Calculated properties

| Crystal | Space group | Case | Method | Cell volume per atom [Å3/atom] | expt. |
|---|---|---|---|---|---|
| MoSeTe | P-6m2 | - | PBE+D3(BJ) | 21.8 | - |
| boron subphosphide | R-3m | - | PBE | 8.8 | - |
| ordered KMg$_{0.5}$Zn$_{0.5}$H$_{3}$ | Fm-3m | - | PBEsol | 11.7 | - |
| PtPdTe$_{2}$Se$_{2}$ | P3m1 | - | PBEsol | 21.6 | - |
| InAl$_{2}$Sb$_{3}$ | P3m1 | - | PET-MAD-S 1.6 (machine-learned potential) | 31.2 | - |
| Mg$_{5}$Zn$_{2}$O$_{7}$ | I4/mmm | +1.2% uniaxial strain along [001] | PBE | 9.8 | - |
| IrSb3 | Im-3 | -2.4% uniaxial strain along [111] | AM05 | 24.6 | unstrained IrSb3 (Im-3): volume = 24.73 Å³/atom (diffraction) |
| In$_{2}$GaN$_{3}$ | I-4m2 | - | r2SCAN | 14.1 | - |
| TiSn$_{2}$S$_{5}$Se | P3m1 | +0.75% uniaxial strain along [0001] | LDA | 21.2 | - |
| Ag12Sn3Sb | Pmm2 | +1.6% uniaxial strain along [001] | r2SCAN | 19.1 | - |
| HfWO$_{5}$ | Pm | +1% biaxial strain in the (001) plane | PBE | 14.2 | - |
| ordered Mg$_{3}$P$_{0.5}$As$_{1.5}$ | R-3m | - | PET-MAD-S 1.6 (machine-learned potential) | 22.9 | - |